Calculated properties

Fe3N (P-6m2); HLE17; D(E) averaged from about 0.2 eV below to about 0.2 eV above E_F: 0.992 states/eV per atom; mean Fermi velocity ⟨v_F⟩: 1.846 10⁵ m/s; spin polarization P close to the Fermi level: -77.33 %; max. atomic spin moment m_s: 2.789 μ_B [observed: Fe3N (P6322): ordered moment 2.2 μB (powder, for Fe, 4.2 K, time-of-flight neutron diffraction)]
PtNb2S6 (P-1), Cm order; rev-vdW-DF2; calculated band gap E_g: 0.0 eV
La3Ni2S6 (I4/mmm); r²SCAN+rVV10+SOC; calculated band gap E_g: 0.0 eV
cubic Rh-Co-Cd-Al compound RhCoCdAl (No. 216); r2SCAN meta-GGA (remark: doubtful: the cells may be in different spin or electronic states, so their differences needn't come from the stated change); D(E) averaged from about 0.2 eV below to about 0.2 eV above E_F: 0.457 states/eV per atom; mean Fermi velocity ⟨v_F⟩: 4.895 10⁵ m/s; polycrystalline shear modulus in the Voigt-Reuss-Hill approximation: 66.95 GPa; E_VRH: 178.3 GPa; elastic tensor component C11: 245.4 GPa; elastic tensor component C12: 141.6 GPa
orthorhombic V-Cr-Mo-In compound V6Cr2Mo3In (No. 71), pressure: 12 GPa; SCAN+rVV10; D(E) averaged from about 0.4 eV below to about 0.4 eV above E_F: 0.719 states/eV per atom
tetragonal calcium cobalt silver silicide CaCoAgSi2 (No. 119), cell parameters taken from CaCoCuSi2; GGA-PBEsol; magnetic moment per atom: 0.1 μB/atom
monoclinic magnesium zinc mercury selenide Mg2ZnHgSe4 (No. 8), [100] axis strained uniaxially by +2%; r2SCAN meta-GGA; cell volume per atom: 26 Å^3/atom
CaPdAl6 (P4/mmm); WC; cell volume per atom: 19 Å^3/atom
monoclinic BiSbS3 (No. 12), cell parameters taken from BiSbSe3; HSE06+D3; calculated band gap E_g: 1.5 eV
Ni2Ge3Si (Aem2), at 6 GPa; r2SCAN meta-GGA; cell volume per atom: 14 Å^3/atom
tetragonal Mn-Fe-Pt compound Mn2Fe3Pt5 (No. 123); AM05 (remark: not the ground state; doubtful: it includes the strain energy of another functional's geometry); enthalpy of formation: -0.2 eV/atom
tetragonal plutonium osmium silicide PuOs2Si2 (No. 139); PET-OMat-S (machine-learned potential); enthalpy of formation: -0.6 eV/atom
monoclinic strontium gallium arsenide Sr3Ga2As4 (No. 12), [010] axis strained uniaxially by +0.5%; GGA-PBEsol; cell volume per atom: 26 Å^3/atom
rhombohedral Ti-Nb-Ru-Al compound TiNb2Ru4Al (No. 166); r²SCAN+D3(BJ)-ATM; cell volume per atom: 15 Å^3/atom
FeMnNi3 (Cmcm); DFT-LDA; magnetic moment per atom: 1.6 μB/atom
rhombohedral nickel indium tin sulfide Ni3InSnS2 (No. 166); PET-MAD-S 1.6 (machine-learned potential); cell volume per atom: 16 Å^3/atom